Calculated properties

With SevenNet-l3i5 (machine-learned potential), we obtain for Cu2ZnGeTe4 (space group I-4) (+1% uniaxial strain along [100]) an elastic strain energy of 0.268 meV atom⁻¹ and a uniaxial tensile stress (negative in compression) of 0.310 GPa. With PET-OMat-S (machine-learned potential), we obtain for MoSrO₄ (space group #63) a volume of 17.3 Å3/atom. In experiments on MoSrO4 (I41/a), the volume is 14.55 Å³/atom (diffraction). Calculations on Ga₂Al₂N₃P (space group #8) with r²SCAN yield an avg. distance from Ga to its 4 NNs of 2.074 Å and an avg. distance from Al to its 4 NNs of 2.005 Å. Calculations on LaIr3Pt2 (space group P6/mmm) with PET-OMat-S (machine-learned potential) yield an enthalpy of formation of -0.53 eV per atom. With GGA-PBEsol, we obtain for NaH3N3C3O3Cl (space group R3m) a lowest optical phonon frequency at Γ (imaginary shown as negative) of 54.53 cm⁻¹, a one-third of the trace of the high-frequency dielectric tensor of 2.347, a n∞ (orientational average) of 1.532 and a birefringence (ne − no) of -0.251. With r²SCAN, we obtain for LuLaS₃ (space group #63) a crystal density of 5.761 g cm⁻³, an average nearest-neighbour interatomic distance of 2.692 Å, an a-axis length of 3.921 Å, a length of lattice vector b of 12.63 Å, a lattice constant c of 9.545 Å and a mean distance d_avg of the 6 nearest atoms from the Lu site of 2.670 Å. Calculations on ordered Zn₀.₂Cd₀.₈S₀.₄Se₀.₆ (space group #160) (under biaxial strain of +2% in the (0001) plane) with LDA yield a calculated lowest direct band-gap energy E_dir of 0.488 eV. Calculations on NiSrSiGe₂ (space group #42) with MACE-MPA-0 (machine-learned potential) yield a maximum phonon frequency at Γ (simulation cell) of 288.4 cm⁻¹ and a mixing enthalpy with respect to I4mm SrNiSi₃ and I4mm SrNiGe₃ of 14.64 meV atom⁻¹. Calculations on InTl₃Ba₄P₄ (space group #8) with r²SCAN yield a crystal density of 6.013 g cm⁻³, an average nearest-neighbour interatomic distance of 2.958 Å, an a-axis length of 23.30 Å, a length of lattice vector b of 4.510 Å, a lattice constant c of 7.816 Å and an angle between the a and c axes of the conventional cell of 109.6 deg. With r²SCAN, we obtain for Ti₃Ta₅C₄ (space group #8) an enthalpy of formation of -0.74 eV per atom. Calculations on zinc-blende SrO with PET-OMAD-S (machine-learned potential) yield a mean κ_lat (T = 300 K) of 21.63 W/mK and an isotropic average of the lattice thermal conductivity tensor at 300 K in the absence of isotopic disorder of 21.76 W/mK. As measured, SrO (rocksalt, Fm-3m) has a thermal conductivity of 11 W/(m K) (270 K). Calculations on Ta4Zr2C3 (space group P31m) with r²SCAN yield a crystal density of 11.77 g cm⁻³, an average nearest-neighbour interatomic distance of 2.207 Å, an a-axis length of 5.494 Å, a lattice constant c of 5.087 Å and a mean distance d_avg of the 3 nearest atoms from the Zr site of 2.296 Å. Calculations on AlYF₆ (space group #225) (under biaxial strain of -3% in the (001) plane) with r²SCAN yield a lowest optical phonon frequency at Γ (imaginary shown as negative) of -118.9 cm⁻¹, a one-third of the trace of the high-frequency dielectric tensor of 1.904, a n∞ (orientational average) of 1.380 and a birefringence (ne − no) of 0.003. Calculations on BiAsSe₃ (space group #160) (at p = 2 GPa) with MACE-MPA-0+D3(BJ) (machine-learned potential) yield a lowest optical phonon frequency at Γ (imaginary shown as negative) of 59.76 cm⁻¹. With PET-MAD-S 1.6 (machine-learned potential), we obtain for HfSi (space group #63) an enthalpy of formation of -0.86 eV per atom. Experimentally, HfSi (Pnma) has a formation enthalpy of -34 kcal/mol (298 K, listed as formation energy). Calculations on B₄PBiSb₂ (space group #160) with GGA-PBEsol yield a bulk modulus B of 108 GPa. With HSE, we obtain for HfSSe (space group #62) a calculated energy band gap of 1.58 eV. Calculations on Ir2CoNiCu2Al6 (space group I4mm) with PBEsol+SOC yield a density of states N(E) averaged over approximately EF ± 0.4 eV of 0.293 states/eV per atom. With BEEF-vdW, we obtain for Fe₃Ge (space group #221) (under uniaxial strain of -3% in the [111] direction) a total magnetic moment per atom of 1.62 μB/atom. Measurements on unstrained Fe3Ge (cubic L1_2 (ε1), Pm-3m) find a saturation moment per atom of 1.65 μB (0 K). With r²SCAN, we obtain for Ag₂CuSr₃As₃ (space group #155) a volume of 24.4 Å3/atom. Calculations on ordered CSi₀.₅Ge₁.₅ (space group #8) with HSE yield a calculated energy band gap of 0.00 eV. With GGA-PBEsol, we obtain for GaFe₅ (space group #65) (under biaxial strain of -1.6% in the (001) plane) a lowest optical phonon frequency at Γ (imaginary shown as negative) of 115.8 cm⁻¹. With GGA-PBEsol, we obtain for Na₃HF₂ (space group #71) (under uniaxial strain of -0.8% in the [001] direction) a calculated energy band gap of 4.38 eV. With GGA-PBEsol, we obtain for PbO2 (space group C2/m) (+1% uniaxial strain along [010]) a lowest optical phonon frequency at Γ (imaginary shown as negative) of 73.07 cm⁻¹.